First-principles data

purple plague (Al2Au) (Fm-3m), ε_[001] = -1.5%, uniaxial by PBE (remark: without LO-TO splitting) -> top optical phonon 271 cm-1
PtSn3S7Se (R3m), ε_[0001] = +0.5%, uniaxial by PBEsol (remark: without LO-TO splitting) -> top optical phonon 335 cm-1
h-BN (P63/mmc), +0.75% uniaxial strain along [0001] by rev-vdW-DF2 (remark: without LO-TO splitting) -> top optical phonon 1345 cm-1; vs experimental value: unstrained BN (hexagonal, AA' stacking, P63/mmc): highest zone-centre phonon 1366 cm⁻¹ (Raman spectroscopy)
Hg2SSe (P3m1), (0001) in-plane biaxial strain of +2.4%, no out-of-plane cell relaxation by MACE-MPA-0 (machine-learned potential) (remark: without LO-TO splitting) -> top optical phonon 209 cm-1
CuPt-ordered GaInSb2 (R3m) by WC (remark: without LO-TO splitting) -> top optical phonon 209 cm-1
AlGaBP3 (C2221) by MACE-MPA-0 (machine-learned potential) (remark: without LO-TO splitting) -> top optical phonon 481 cm-1
SnCSiO6 (P2) by SevenNet-l3i5 (machine-learned potential) (remark: without LO-TO splitting) -> top optical phonon 1171 cm-1
SnSiS4 (I-4) by PET-OMAD-S (machine-learned potential) (remark: without LO-TO splitting) -> top optical phonon 523 cm-1
PbO (Pmn21), ε_biax = +0.8% in the (010) plane by rev-vdW-DF2 (remark: without LO-TO splitting) -> top optical phonon 409 cm-1
GaInAsSb (Pmm2), ε_biax = +2.4% in the (001) plane by PBE (remark: without LO-TO splitting) -> top optical phonon 204 cm-1
ZrSiS (P4/nmm) by PBEsol (remark: without LO-TO splitting) -> top optical phonon 367 cm-1; vs experimental value: highest zone-centre phonon 347 cm⁻¹ (tetragonal PbFCl-type, single crystal, 300 K, Raman spectroscopy)
WCu (P4/mmm) by PBEsol (remark: without LO-TO splitting) -> top optical phonon 245 cm-1
TiSiO4 (Cmmm) by rigid-ion Morse (force field) (remark: without LO-TO splitting) -> top optical phonon 953 cm-1
rock-salt CaS (Fm-3m), +2.4% biaxial strain in the (111) plane by AM05 (remark: without LO-TO splitting) -> top optical phonon 208 cm-1; vs experimental value: unstrained CaS (Fm-3m): highest zone-centre phonon 229 cm⁻¹ (single crystal, infrared reflection)
NbNa3S4 (P-43m) by PBEsol (remark: without LO-TO splitting) -> top optical phonon 441 cm-1
Ga2MgAgGe2 (P3m1) by PET-OMat-S (machine-learned potential) (remark: without LO-TO splitting) -> top optical phonon 191 cm-1